Computed values

MnRhP (Pnma, No. 62), (001)-oriented surface, 7.0 Å thick film; PBEsol; total magnetic moment per atom: 1.08 μB/atom
iron tetranitride (P-1, No. 2), (110)-oriented surface, 7.1 Å thick film; PBEsol; total magnetic moment per atom: 0.00 μB/atom
Fe4Ge (I4/m, No. 87); PBEsol; total magnetic moment per atom: 1.63 μB/atom
MnCo5 (P4/mmm, No. 123); TASK (remark: doubtful); total magnetic moment per atom: 2.07 μB/atom
FePdNi4 (C2/m, No. 12); HSE06; total magnetic moment per atom: 1.15 μB/atom
Rh5CoAl4 (P4/mmm, No. 123), (110)-oriented surface, 6.3 Å thick film; N12; total magnetic moment per atom: 0.29 μB/atom
Ag2Cr2SiS6 (C2/m, No. 12), (010)-oriented surface, 5.1 Å thick film; r2SCAN+rVV10 (remark: not the ground state); total magnetic moment per atom: 0.55 μB/atom
chromium selenide bromide (Pmmn, No. 59); TASK; total magnetic moment per atom: 1.00 μB/atom
Mn3Ga2Al2 (C2/m); HSE06; total magnetic moment per atom: 1.41 μB/atom
PrCo2Si2 (I4/mmm, No. 139); LDA+U; total magnetic moment per atom: 0.15 μB/atom
SrNi2F6 (P-31m, No. 162); r²SCAN; total magnetic moment per atom: 0.44 μB/atom
W4B3, (010) film, ≈8 Å thick, W → Cr substitution at the outermost W sites; HSE06; total magnetic moment per atom: 0.68 μB/atom
SbVO4 (P21/c, No. 14), (001)-oriented surface, 10.3 Å thick film; WC (remark: not the ground state); total magnetic moment per atom: 0.16 μB/atom
Co4Ni, (110) film, about 8 Å thick ({210} on the underlying cubic axes), with Ru for the outermost Co; mBEEF; total magnetic moment per atom: 1.65 μB/atom
NiSiO3 (C2/c), (001) surface, 7.3 Å film; r2SCAN+rVV10; total magnetic moment per atom: 0.40 μB/atom
BaSrUNiO6 (F-43m, No. 216); HISS; total magnetic moment per atom: 0.20 μB/atom
Rb2RuCl5Br (I4mm, No. 107), (100)-oriented surface, 14.1 Å thick film; HSE06; total magnetic moment per atom: 0.22 μB/atom
Sc2CrF8 (C2/m, No. 12), (110)-oriented surface, 15.3 Å thick film; r²SCAN; total magnetic moment per atom: 0.36 μB/atom
Ni7Cu3 (C2/m, No. 12); r2SCAN+rVV10; total magnetic moment per atom: 0.41 μB/atom; vs lab value: Cu0.3Ni0.7 (alloy): saturation moment per atom 0.17 μB (150 K, 23.4 nm thick film, at 4.5 kOe, polarized neutron reflectometry)
PdCo2Ge2 (P4/mbm, No. 127), (101)-oriented surface, 8.8 Å thick film; HSE06; total magnetic moment per atom: 0.60 μB/atom
Ni4Zn (I4/m), (110) surface, 11.7 Å film; r²SCAN; total magnetic moment per atom: 0.45 μB/atom
Fe3Pt2Ni2 (P-1, No. 2); r²SCAN; total magnetic moment per atom: 1.61 μB/atom
Heusler MnCo2Si; WC; total magnetic moment per atom: 1.25 μB/atom; vs lab value: saturation moment per atom 1.25 μB (Heusler L2_1, low temperature magnetometry)
KRuTeO6 (P312, No. 149), (11-20)-oriented surface, 5.2 Å thick film; r²SCAN (remark: not the ground state); total magnetic moment per atom: 0.11 μB/atom